DFT results

Crystal & Space group & System & Method & Remark & Result & experiment \\
\hline
tetragonal SnSTe & I4$_{1}$md, No. 109 & $\mathrm{Te_{Sn}}^{×}$ defect, 24-atom supercell, elemental reference states & AM05 & doubtful: it includes the strain energy of another functional's geometry & energy of formation 0.60 eV & - \\
tetragonal double perovskite Ba$_{2}$YTaO$_{6}$ & - & (100) surface, 8.9 Å thin film & hybrid DFT (HSE06) & - & electron affinity (EA) 1.65 eV & - \\
trigonal PtNiAl$_{3}$ & P3m1, No. 156 & $\mathrm{Va_{Al}}^{×}$ defect (site 1 of 9), 45-atom supercell & hybrid DFT (HSE06) & - & near-Fermi-level density of states (DOS, window half-width ≈ 0.4 eV) 0.209 states/eV per atom & - \\
rhombohedral MnS$_{2}$ & R$\bar{3}$m, No. 166 & isolated sheet, layer count 1 & hybrid DFT (HSE06) & - & largest local magnetic moment (spin contribution) 3.335 Bohr magnetons & - \\
tetragonal Cu$_{3}$Zn & I4/mmm, No. 139 & $\mathrm{Li_{Zn}}$ defect, substituted fraction x = 1/9 & DFT-PBEsol & - & near-Fermi-level density of states (DOS, window half-width ≈ 0.4 eV) 0.287 states/eV per atom & - \\
monoclinic Sn$_{2}$Mo$_{2}$S$_{5}$Se$_{3}$ & Cm, No. 8 & isolated sheet, layer count 1 & rVV10 & - & heat of formation -0.33 eV per atom & - \\
post-perovskite MgGeO$_{3}$ & - & $\mathrm{Nb_{Ge}}$ defect, substituted fraction x = 1/6 & DD-RSH-CAM & doubtful & calculated largest gap near E$_{F}$ 3.346 eV & undoped MgGeO3 (Pbca): optical gap 5.68 eV (polycrystal, 295 K, diffuse reflectance) \\
La4YSe5 & I4/m & - & DFT-PBEsol & - & B$_{0}$ 79 GPa & - \\
Co4CuPt3Ni6 & P1 & - & MACE-MPA-0 (machine-learned potential) & - & polycrystalline transverse sound velocity 2.786 km s⁻¹; θ$_{D}$ from the mean sound velocity 402.5 K & - \\
W4GeSi7 & P4mm & As substituting for Si (site 4 of 5), 1 in 28 & DFT (r2SCAN) & - & near-Fermi-level density of states (DOS, window half-width ≈ 0.4 eV) 0.126 states/eV per atom & - \\
HfRh4Ga3 & P4/mmm & neutral Rh-on-Ga antisite (site 1 of 3), 32-atom cell & r2SCAN-L & - & near-Fermi-level density of states (DOS, window half-width ≈ 0.4 eV) 0.438 states/eV per atom & - \\
rhombohedral Ni$_{2}$TeSe$_{3}$ & R$\bar{3}$m, No. 166 & isolated sheet, layer count 1 & r2SCAN+D3(BJ) & - & cleavage energy E$_{cl}$ 0.50 J m⁻² & - \\
tetragonal K$_{2}$CdGeSe$_{4}$ & I$\bar{4}$2m, No. 121 & (100) surface, 7.9 Å thin film & DFT-PBEsol & - & surface energy per unit area 0.23 J m⁻² & - \\
tetragonal LiBi & P4/mmm, No. 123 & (110) surface, 11.8 Å thin film & r2SCAN+SOC & - & near-Fermi-level density of states (DOS, window half-width ≈ 0.2 eV) 0.393 states/eV per atom & - \\
tetragonal Nb$_{4}$W$_{5}$Mo & P4/mmm, No. 123 & - & hybrid DFT (HSE06) & doubtful: it includes the strain energy of another functional's geometry & heat of formation -0.05 eV per atom & - \\
Mo2TiWSe8 & Pmm2 & neutral point defect V_Se (next to 2 Mo and 1 Ti), 24-site supercell & hybrid DFT (HSE06) & doubtful: the average over energy may be far from the value at the Fermi level itself, and can even change the other way & near-Fermi-level density of states (DOS, window half-width ≈ 0.4 eV) 0.125 states/eV per atom & - \\
Cs2PbSn2Te4 & C2/m & neutral Sn-on-Te antisite (5-fold site), 27-atom cell, from the pure elements & DFT (r2SCAN) & - & energy of formation 2.45 eV & - \\
monoclinic NaVO$_{2}$F$_{2}$ & P2$_{1}$, No. 4 & $\mathrm{Ti_{V}}$ defect, substituted fraction x = 1/4 & DFT-PBEsol & - & calculated gap between the highest occupied and lowest unoccupied levels 0.386 eV & - \\
triclinic Ta$_{5}$Pd & P$\bar{1}$, No. 2 & - & MS-B86bl & - & near-Fermi-level density of states (DOS, window half-width ≈ 0.4 eV) 0.764 states/eV per atom & - \\
tetragonal HfTi$_{4}$N$_{4}$ & I4/m, No. 87 & - & DFT-PBEsol & - & heat of formation -1.77 eV per atom & - \\
tetragonal TiIrCoGe & I$\bar{4}$m2, No. 119 & (100) surface, 7.7 Å thin film & DFT-PBEsol & - & E$_{vac}$ − E$_{F}$ 4.41 eV & - \\
C54 RuAl$_{2}$ & - & - & TM & - & mean atomic volume 13.7 A^3/atom & - \\
rhombohedral MgHf$_{2}$C & R3m, No. 160 & (11$\bar{2}$0) surface, 8.1 Å thin film & DFT-PBEsol & - & calculated bandgap energy 0.00 eV & - \\
HfSn2S4Se2 & C2/m & sheet, 3 layers & DFT (LDA) & doubtful: the gap is so narrow that the bands may be inverted & electron band mass 0.58 m_0 & - \\